InPS4 (space group I-4), (001) in-plane biaxial strain of -1%; PBE0@PBE; calculated band gap: 4.10 eV; vs experimental value: unstrained InPS4 (I-4): band gap 3.44 eV
ordered Ta0.25Nb0.75N (space group Pmm2), +1.5% strain applied along the [010] axis; SCAN (remark: doubtful); directionally averaged hole effective mass (harmonic mean): 0.215 m_e
CaCu5-type LaCo5; PBE; DOS within ~0.2 eV of EF: 1.649 states/eV per atom; electron spin polarization in an energy window around EF: -81.32 %; maximum spin magnetic moment on a single atom: 1.558 Bohr magnetons; vs experimental value: ordered moment 1.6 μB (for Co, 293 K, time-of-flight neutron powder diffraction)
ScGaAs2 (space group R-3m); PW91; DOS within ~0.2 eV of EF: 0.435 states/eV per atom; ⟨vF⟩: 4.904 10⁵ m/s
RuNiCuAl3 (space group Cmcm); r2SCAN; DOS within ~0.4 eV of EF: 0.421 states/eV per atom
Pb4Sb2S5Te2 (space group R-3m), -0.8% strain applied along the [1-100] axis; r2SCAN+rVV10; atomic volume: 27.6 Å^3/atom
wurtzite InN, -0.5% strain applied along the [0001] axis; AM05; atomic volume: 15.5 Å^3/atom; vs experimental value: unstrained InN (P63mc): volume 15.39 Å³/atom (diffraction)
NaLaTi2O6 (space group Pmm2), at 2.5 GPa; r2SCAN (remark: doubtful); directionally averaged hole effective mass (harmonic mean): 1.375 m_e
SnGe3S2Se2 (space group Pm), (001) biaxial strain, ε∥ = +2.4%, ε⊥ = 0; optB88-vdW; calculated band gap: 1.16 eV
lacunar spinel Mo4AlS8 (space group F-43m), at 4.5 GPa; HSE06; calculated band gap: 0.00 eV
B1 YAs; PET-OMAD-S (machine-learned potential); atomic volume: 23.8 Å^3/atom; vs experimental value: volume 24.21 Å³/atom (diffraction)
VSn3S8, 2D sheet, +0.75% in-plane biaxial strain; PBE (remark: doubtful: the cells may be in different spin or electronic states, so their differences needn't come from the stated change); DOS within ~0.2 eV of EF: 0.318 states/eV per atom; electron spin polarization in an energy window around EF: 97.25 %; maximum spin magnetic moment on a single atom: 0.869 Bohr magnetons